| crystal | space group | method | static dielectric constant | lab value |
|---|---|---|---|---|
| CuGaTeS | Cc | HSEsol | 10.4 | - |
| wurtzite-derived Mg₂SbN₃ | - | r2SCAN meta-GGA | 8.9 | - |
| MgCN2 | R-3m | r2SCAN+rVV10 | 7.8 | - |
| NiGeO₃ | R-3 | r2SCAN, with HSE06's ε∞ | 10.6 | - |
| SrMgB₂O₅ | P2₁/c | r2SCAN meta-GGA | 7.9 | - |
| Bi12SiO20 | I23 | HSE06 hybrid DFT | 52.8 | static permittivity = 56 (dc) |
| Mg₂CdZn₂Te₅ | C2 | r2SCAN+rVV10 | 9.0 | - |
| Al₂MoO₆ | P4₂/mnm | HSE06 hybrid DFT | 28.2 | - |
| CaGeO3 | I41/a | r2SCANh | 9.9 | CaGeO3 (phase not stated): static permittivity = 8.9 (ceramic, at 10 GHz) |
| BaSmCuS3 | Cmcm | r2SCANh | 14.1 | - |
| 1T-tin disulfide | - | HSE06+D3 | 13.4 | static permittivity = 6.2 (along c) |
| TiV₃O₉ | Cc | r2SCAN+U, with HSE06's ε∞ | 27.7 | - |
| indium phosphate | Pnma | HSE06 hybrid DFT | 9.4 | - |
| scheelite-type yttrium arsenate | - | r2SCAN meta-GGA | 12.2 | - |
| cubic zirconium oxysulfide | - | r2SCANh | 16.3 | - |
| Mg4VO5 | I4/m | r2SCAN+U, with HSE06's ε∞ | 9.5 | - |